Computed values

## hexagonal BAs (P6_3/mmc, No. 194), uniaxial strain ∥ [11-20]: +4.5%
vdW-DF results
remark: without LO-TO splitting
maximum zone-center phonon frequency (no LO-TO splitting): 757 1/cm
measured: unstrained BAs (zinc blende, F-43m): highest zone-centre phonon = 698 cm⁻¹ (single crystal, 294 K, Raman spectroscopy)

## monoclinic Y2O3 (yttrium oxide) (P2_1/m, No. 11)
r2SCAN meta-GGA results
calculated Eg^dir: 3.340 eV
measured: Y2O3 (Ia-3): band gap = 5.6 eV (approximate value)